With MACE-MPA-0 (machine-learned potential), we obtain for the Mn-Ni compound Mn$_{2}$Ni$_{5}$ (Immm) a lowest Γ-point phonon frequency excluding acoustic modes (imaginary reported as negative) of 86.07 cm-1.

With rSCAN, we obtain for a 2D slab of InGaSeTe (remark: doubtful) a valence band maximum below the vacuum level of 5.34 eV.

Calculations on SiSn (P63mc) with hybrid DFT (HSE06) yield a calculated energy band gap of 0.69 eV.

Experiment gives Ge (Fd-3m) a = 5.66 Å (diamond, 300 K) and a density of 5.4 g/cm³ (single crystal, 298 K). With DFT (PBE), we obtain for germanium a unit cell dimension a of 5.768 Å, a D$_{calc}$ of 5.028 g cm⁻³, an average nearest-neighbor distance of 2.498 Å and a minimum Ge–neighbor distance d$_{min}$ of 2.498 Å.

With HSE06@PBE, we obtain for tungsten dioxide (R3m) a calculated energy band gap of 1.83 eV.

As measured, Ba3ZrRu2O9 (P63/mmc) has a volume of 13.76 Å³/atom (diffraction). With DFT (PBEsol), we obtain for Ba3ZrRu2O9 (P63/mmc) an atomic volume of 13.6 Å3/atom.

With revPBE+D3(BJ), we obtain for a sheet of In3GaSe3S (-2.4% biaxial strain in its plane) an electron affinity (EA) of 3.75 eV.

Calculations on the tungsten niobium oxide WNbO$_{4}$ (Cmmm) with PET-OMat-S (machine-learned potential) (remark: doubtful: it relaxed to a cell whose proportions differ from the given one's by over 8%) yield a lowest Γ-point phonon frequency excluding acoustic modes (imaginary reported as negative) of 106.3 cm-1.

With DFT (PBE), we obtain for omega-tantalum a lowest Γ-point phonon frequency excluding acoustic modes (imaginary reported as negative) of -97.29 cm-1.

Calculations on Rb4FeSbCl12 (P4/mmm) (-3% biaxial strain in the (001) plane) with DFT (PBE) yield a magnetization M of 0.27 Bohr magnetons per atom.

Calculations on Pb$_{3}$Si$_{2}$C (I-4m2) with SevenNet-l3i5 (machine-learned potential) (remark: without LO-TO splitting) yield a highest phonon wavenumber at q = 0 (without LO–TO splitting) of 385 cm-1.

Calculations on the scandium gallium nitride Sc$_{4}$GaN$_{5}$ (Immm) (lattice parameters set to Sc$_{4}$InN$_{5}$ values) with HSE03 yield a calculated min. direct gap of 1.715 eV.

Calculations on Hf3ZrN4 (Imm2) (+1% uniaxial strain along [010]) with DFT (PBE) yield an electronic density of states near the Fermi level (within about 0.2 eV) of 0.263 states/eV per atom, a ΔE vs. the undeformed cell of 1.767 meV per atom and an axial stress under uniaxial loading (tensile positive) of 4.840 GPa.

Calculations on the strontium manganese oxide Sr$_{2}$Mn$_{2}$O$_{5}$ (P4/mmm) (input structure in space group P4/mmm) with SCAN (remark: not the ground state) yield a magnetization M of 0.76 Bohr magnetons per atom.

Calculations on the silver bismuth oxide AgBiO$_{2}$ (R-3m) with optB88-vdW yield a bulk modulus B$_{0}$ of 84 GPa.

Calculations on the strontium calcium hafnium oxide SrCaHf$_{2}$O$_{6}$ (P4/mmm) with DFT (PBE) (remark: without LO-TO splitting) yield a highest phonon wavenumber at q = 0 (without LO–TO splitting) of 801 cm-1.

Calculations on Ga$_{2}$SeS (P3m1) (biaxial ε$_{∥}$ = -3%, (0001) plane) with optB88-vdW yield an electron effective mass of 0.43 m0.

With DFT (PBEsol), we obtain for FeCrSiGe (P21) (+1% biaxial strain in the (100) plane, other dimensions held) a magnetization M of 0.36 Bohr magnetons per atom.

As measured, BiTe (tsumoite, P-3m1) has a density of 8.16 g/cm³ (natural mineral, directly measured). With PBE+D3(BJ), we obtain for bismuth monotelluride (F-43m) a D$_{calc}$ of 6.176 g cm⁻³, an average nearest-neighbor distance of 3.086 Å, a unit cell dimension a of 7.127 Å and a minimum Bi–neighbor distance d$_{min}$ of 3.086 Å.

With PBE+D4, we obtain for CdZn3Te4 (P3m1) (+1.5% uniaxial strain along [0001], other dimensions held) a ΔE vs. the undeformed cell of 1.899 meV per atom and an axial stress under uniaxial loading (tensile positive) of 1.343 GPa.

Calculations on Hf$_{5}$SiN$_{8}$ (R-3m) with vdW-DF-cx yield a formation energy per atom of -1.56 eV atom⁻¹.

Calculations on PZT 50/50 (I4/m) with DFT (PBEsol) yield a calculated min. direct gap of 2.265 eV.

With DFT (r2SCAN), we obtain for L12 lanthanum tristannide an electronic density of states near the Fermi level (within about 0.4 eV) of 0.521 states/eV per atom.

With DFT (PBE), we obtain for Mg2AsBr (R-3m) (+1% biaxial strain in the (10-10) plane, other dimensions held) a ΔE vs. the undeformed cell of 1.312 meV per atom and an average in-plane stress (tensile positive) of 0.932 GPa.

With GFN1-xTB (tight binding), we obtain for W$_{4}$SSe$_{7}$ (P3m1) (biaxial ε$_{∥}$ = +2%, (0001) plane) a calculated energy band gap of 0.86 eV.

Calculations on the barium chromium molybdenum oxide Ba$_{4}$CrMo$_{2}$O$_{12}$ (R-3m) with PBE+U yield a unit cell dimension a of 5.724 Å and a c of 28.00 Å.

Calculations on the zirconium titanium cobalt phosphide ZrTiCo$_{2}$P$_{2}$ (P-4m2) with DFT (r2SCAN) (remark: without LO-TO splitting) yield a highest phonon wavenumber at q = 0 (without LO–TO splitting) of 391 cm-1.

When unstrained PtSi (B31, Pnma) is measured, the band gap is 0 eV (a metal, no gap). Calculations on orthorhombic platinum silicide (Pnma) (uniaxial [010] strain of +2%, laterally clamped) with WC yield a calculated energy band gap of 0.00 eV.

With DFT (r2SCAN), we obtain for Cd2Hg3ZnTe6 (P3m1) (P3m1 order with 20% unlike pairs) an atomic volume of 34.3 Å3/atom.

Calculations on the hafnium tin oxide HfSn$_{3}$O$_{8}$ (I-42m) with DFT (PBEsol) yield a formation energy per atom of -2.14 eV atom⁻¹.

In experiments on Cu (Fm-3m), the volume is 11.50 Å³/atom (diffraction). With DFT (PBEsol), we obtain for copper an atomic volume of 11.3 Å3/atom.

In the lab, Na2In2GeS6 (Cc) shows a = 12.165, b = 7.821, c = 12.236 Å (single crystal, 293 K, single-crystal X-ray diffraction, on the paper's own axes) and a density of 3.256 g/cm³ (monoclinic, from X-ray cell). With DFT (PBE), we obtain for Na2In2GeS6 (Cc) a unit cell dimension a of 12.26 Å, a lattice constant b of 8.049 Å, a c of 12.54 Å, a D$_{calc}$ of 3.060 g cm⁻³, an average nearest-neighbor distance of 2.431 Å and an angle between the a and c axes of the conventional cell of 108.5 °.